DFT results

We ran PET-OMat-S (machine-learned potential) on Cs3F2Br (P-3m1, #164) (-3% biaxial strain parallel to (10-10)) and found that its elastic strain energy is 5.168 meV/atom and its mean in-plane stress σ_∥ (positive = tensile) is -0.788 GPa. When Ga5PAs3Sb (R3m, #160) is calculated with DFT-PBEsol, the volume is 23.3 Å³ per atom. We ran DFT-r2SCAN on MoWTaP3 (R3, #146) and found that its lowest zone-center optical phonon frequency (negative if imaginary) is 151.2 cm-1. When CuNi2PdSc4 (R-3m, #166) is calculated with DFT-HSE06, the DOS within ~0.2 eV of E_F is 0.474 states/eV per atom, the Hill shear modulus is 47.70 GPa, the VRH-averaged elastic modulus E is 124.7 GPa, the elastic stiffness constant C11 is 168.1 GPa, the elastic stiffness constant C12 is 77.60 GPa and the elastic stiffness constant C13 is 77.67 GPa. When BiPt2Sc2Sb (P-4m2, #115) is calculated with BEEF-vdW, the volume is 22.8 Å³ per atom. When ordered Ga0.5Al0.5N (Cm, #8) (+2.25% [100] uniaxial strain, lateral dimensions fixed) is calculated with DFT-r2SCAN, the static relative permittivity is 9.2. We ran r²SCAN+D3(BJ) on Ga2IClBr4 (P1, #1) and found that its mass per unit volume is 4.479 g/cc, its average nearest-neighbor distance is 2.508 angstrom, its lattice parameter a is 6.354 angstrom, its unit-cell edge length b is 6.468 angstrom, its unit cell dimension c is 6.720 angstrom and its ⟨d⟩ from the Ga site to its 6 NNs is 2.552 angstrom. We ran HSEsol+SOC on AgCu3K3Cs (Pmm2, #25) and found that its calculated electronic band gap is 0.00 eV. We ran optB88-vdW on CaBaLi2P2 (P-3m1, #164) and found that its calculated E_g^dir is 1.015 eV. We ran DFT-HSE06 on chalcopyrite copper gallium sulfide and found that its mass per unit volume is 4.324 g/cc, its average nearest-neighbor distance is 2.301 angstrom, its lattice parameter a is 5.365 angstrom, its unit cell dimension c is 10.53 angstrom and its ⟨d⟩ from the Cu site to its 4 NNs is 2.326 angstrom. Measurements on it find a density of 4.35 g/cm³ (chalcopyrite) and a = 5.36, c = 10.49 Å (chalcopyrite, 298 K). When Ba3SeTe2 (Immm, #71) is calculated with DFT-PBEsol, the calculated electronic band gap is 1.49 eV. When cubic perovskite cesium cadmium chloride is calculated with GW (G₀W₀@LDA), the calculated E_g^dir is 4.270 eV. Experimentally, CsCdCl3 (P63/mmc) has an optical gap of 4.75 eV (optical absorption). When Ca2NiAuIn4 (Amm2) is calculated with HSE03, the B_0 is 60 GPa. We ran TPSS on ScLaGe2 (Amm2, #38) and found that its DOS within ~0.2 eV of E_F is 0.745 states/eV per atom and its Fermi velocity averaged over the Fermi surface is 3.016 10⁵ m/s. We ran DFT-PBEsol on TaVB4 (P6/mmm) (2 + 2 superlattice) and found that its volume is 8.4 Å³ per atom. When TlAlK2Te4 (I-42m, #121) is calculated with DFT-HSE06, the formation energy per atom is -0.77 eV atom⁻¹.